| Compound | Symmetry | Case | Functional | Remark | Result | experiment |
|---|---|---|---|---|---|---|
| L10 iron platinum | No. 123 | - | r2SCAN | - | longitudinal sound velocity 4.71 km/s; transverse sound speed c_T 2.41 km/s; Debye temperature T_D 331 K | FePt (L1_0, P4/mmm): Debye temperature = 340 K (correlated Debye model) |
| barium zinc fluoride | No. 36 | - | r2SCAN, Reuss's bound at 300 K | - | bulk modulus K 56 GPa | - |
| FeAl | Pm-3m | - | rev-vdW-DF2 | - | spin contribution to the Fe magnetic moment 0.70 μ_B | ordered moment = 0 μB (for Fe) |
| CaCuP2O7 | No. 14 | r2SCAN+D3 geometry | HSE06 | on the structure from r²SCAN+D3 | high-frequency relative permittivity 2.85 | - |
| rock-salt zirconium(III) nitride | - | - | vdW-DF-cx | - | lattice constant a 4.563 angstrom | a = 4.57 Å (face-centred cubic, powder, X-ray diffraction) |
| iron(II) metasilicate | No. 61 | - | rev-vdW-DF2 | it relaxed far from the starting structure | V/N 11 Å3/atom | volume = 10.94 Å³/atom (297 K, diffraction) |
| zinc-blende ZnSe | - | - | OFR2 | without LO-TO splitting | highest Γ-point phonon frequency 209 cm⁻¹ | highest zone-centre phonon = 205 cm⁻¹ (zinc blende, powder, 300 K, Raman scattering) |
| BaMn2P2 | No. 139 | - | B3LYP | - | ΔE_f -1.1 eV per atom | - |
| alpha-trimagnesium dibismuthide | No. 164 | - | HSEsol | - | elastic constant C33 78.4 GPa; elastic constant C44 14.7 GPa; elastic constant C66 17.1 GPa | - |
| LuAg2 | No. 139 | - | HSE06 | - | V/N 21 Å3/atom | - |
| K3Nb2AsSe11 | No. 9 | - | vdW-DF-cx | - | ΔE_f -0.7 eV per atom | - |
| theta-copper dialuminide | No. 140 | - | PBE0 | - | V/N 15 Å3/atom | volume = 14.96 Å³/atom (diffraction) |
| LaRu4P12 | No. 204 | - | PET-OMat, Reuss's bound at 300 K, on a structure that the potential relaxed and DFT didn't | - | bulk modulus K 150 GPa | bulk modulus = 172 GPa (filled skutterudite) |
| 1T-TiSe2 | P-3m1 | - | LDA | - | elastic constant C33 65.3 GPa; elastic constant C44 22.7 GPa; elastic constant C66 48.7 GPa | C33 = 39 GPa, C44 = 14.3 GPa, C66 = 39 GPa (trigonal, single crystal, inelastic neutron scattering) |
| Pb | Fm-3m | - | optB88-vdW | - | elastic constant C33 49.9 GPa; elastic constant C44 17.7 GPa; elastic constant C66 17.7 GPa | C44 = 14 GPa (single crystal, 298 K) |
| PrFe4P12 | No. 204 | - | AM05 | 4f moments left out | magnetic moment 0.0 μB per atom | - |
| Fe7C3 | Pnma | - | RPBE | - | spin contribution to the Fe magnetic moment 1.96 μ_B | - |
| rock-salt ytterbium(II) sulfide | No. 225 | - | OFR2 | the same as without the splitting, since it is a metal in OFR2 | frequency of the highest optical mode at Γ with LO–TO splitting 237 cm⁻¹ | zone-centre LO phonon = 272 cm⁻¹ (IR) |
| dilead trioxide | No. 14 | - | optB88-vdW | - | V/N 16 Å3/atom | volume = 15.28 Å³/atom (diffraction) |
| ilmenite cobalt titanium trioxide | - | - | r2SCAN+D4, with HSE06's ε∞ | - | static dielectric constant ε_0 20 | static permittivity = 19.5 (ceramic, at microwave frequency) |
| GdScS3 | No. 62 | - | r2SCANh | - | V/N 22 Å3/atom | volume = 21.24 Å³/atom (diffraction) |
| wolframite indium orthoniobate | - | - | PBE0 | - | calculated E_g^dir 5.78 eV | - |
| copper(II) metaborate | No. 122 | single point on the r2SCAN geometry | r2SCAN with independent particles and r2SCAN's gap, where absorption reaches 1 per μm | - | calculated optical band gap 1.76 eV | optical gap = 3.8 eV (onset of charge-transfer absorption; weaker crystal-field absorption at 1.35-2.5 eV) |
| zircon-type YAsO4 | I41/amd | - | B3LYP | - | calculated band-gap energy 6.2 eV | - |
| HfAg | No. 129 | - | r2SCAN | - | atomization energy per atom 4.73 eV per atom | - |
| thortveitite-type dimanganese diphosphate | No. 12 | - | LDA | in its own antiferromagnetic order | magnetic moment 0.0 μB per atom | - |
| Pb2Nb2O3(SeO3)4 | No. 15 | - | HSE06 | - | ΔE_f -1.5 eV per atom | - |
| LaRh | Cmcm | - | HSEsol | - | ΔE_f -0.8 eV per atom | formation enthalpy = -113 kJ/mol (298 K, high temperature calorimetry) |
| diaoyudaoite (sodium β-alumina) | - | - | PBE | - | V/N 11 Å3/atom | volume = 10.53 Å³/atom (diffraction) |
| cubic perovskite barium iridium trioxide | - | - | r2SCAN+D4 | - | spin contribution to the Ir magnetic moment 0.26 μ_B | - |
| NbMn2 | P63/mmc | - | vdW-DF2 | in its own antiferromagnetic order | magnetic moment 0.0 μB per atom | - |
| dipotassium chromate | No. 62 | - | B3LYP | - | frequency of the highest optical mode at Γ with LO–TO splitting 995 cm⁻¹ | - |